monoclinic ordered MoSe1.5Te0.5 (space group C2/m), sheet, 1 layer by r²SCAN+D3(BJ) → computed smallest direct gap 1.445 eV; vs observed: MoSe1.5Te0.5 (alloy, P63/mmc): optical gap = 1.42 eV (1 layer, photoluminescence peak)